Within r²SCAN, ScBe4C2N(10-1) in P2_1/m is found to have an ionisation energy of 3.6 eV.

MgGeBi2(114) in I-42d was studied in r2SCAN+rVV10, where its surface energy σ equals 0.5 J m-2.

Within r2SCAN+U, MnInO3 in P6_3cm is found to have an E_form of -2.0 eV atom⁻¹.

AlW3Mo2O12 in Cmmm was studied in r2SCAN+U, where its bulk elastic modulus equals 236 GPa.

alpha-quartz GeO2 in P3_121 was studied in r2SCAN+U+rVV10, where its average volume per atom equals 13 Å³ per atom. Measurements on it find a volume of 13.53 Å³/atom (diffraction).

FeReF7 in P-1 was studied in HSE06+D3, where its E_form equals -2.3 eV atom⁻¹.

MnCH3PO3·H2O in Pnma was studied in r2SCAN+rVV10, where its mass density equals 2.35 g/cm3, its E_hull (compound itself excluded from the hull) equals 40 meV atom⁻¹ and its cohesive energy per atom equals 4.44 eV atom⁻¹.

LaCoPt4 in P6/mmm was studied in PBEsol, where its shear modulus equals 84 GPa and its elastic modulus equals 221 GPa.

TaVGe2 in Pm was studied in r²SCAN, where its average volume per atom equals 17 Å³ per atom.

Cu5MnSc6O13 in P-6m2 was studied in r2SCAN+U, where its average volume per atom equals 13 Å³ per atom.

Within r²SCAN, TeSO in P-1 is found to have a mass density of 4.43 g/cm3, an E_hull (compound itself excluded from the hull) of 50 meV atom⁻¹ and a cohesive energy per atom of 3.22 eV atom⁻¹.

TaNiSn in F-43m was studied in r²SCAN, where its average volume per atom equals 18 Å³ per atom.